1. Ir2LiOs (Imm2): DFT-r2SCAN calculated energy gap 0.00 eV
2. As2Pd (C2/c): DFT-HSE06 calculated energy gap 0.82 eV
3. As2O6Sr (P-31m): DFT-HSE06 calculated energy gap 5.60 eV
4. CaI6Th (P-31c): DFT-HSE06 calculated energy gap 3.84 eV
5. Ag3As2Cs3 (R-3m): HSE06 with spin-orbit coupling calculated energy gap 2.00 eV
6. MgPd4Au4 (I4/mmm), no spin: DFT-r2SCAN calculated energy gap 0.00 eV
7. BiGeSe (C2/m): DFT-HSE06 calculated energy gap 0.22 eV
8. H6K2LiRu (P-3m1): DFT-HSE06 calculated energy gap 2.38 eV
9. Ba6Sc2Ga4O15 (P2/c): G0W0 with spin-orbit coupling calculated energy gap 5.74 eV
10. CuGd2RbTe4 (Cmcm): DFT-HSE06 calculated energy gap 1.23 eV
11. scheelite-type CaMoO4: DFT-HSE06 calculated energy gap 4.88 eV; vs lab value: band gap = 3.87 eV (powder, optical band gap)
12. B27 BFe: DFT-r2SCAN calculated energy gap 0.00 eV; vs lab value: band gap = 0 eV (a metal, no gap)